DFT results

B2 PdBe by r2SCAN meta-GGA → volume 11.1 Å^3/atom [observed: volume 11.13 Å³/atom (diffraction)]
LaNI [C2/m] by r2SCAN+rVV10 → volume 26.5 Å^3/atom
KNiIrCl6 [P312, no. 149] by r2SCAN+U+rVV10 → volume 25.1 Å^3/atom
KCu2Cl4 [Fddd, no. 70] by r2SCAN+rVV10 → volume 23.8 Å^3/atom
YMg4Au5 [P4/mmm] by r2SCAN meta-GGA → volume 18.6 Å^3/atom
Sc2Cu2Ga3 [Cmcm, no. 63] by r2SCAN meta-GGA → volume 16.6 Å^3/atom
CsZnInAs2 [C2/m, no. 12] by r2SCAN+rVV10 → volume 30.1 Å^3/atom
Ag4CuPd3O8 [C2/m, no. 12] by r2SCAN+U → volume 13.1 Å^3/atom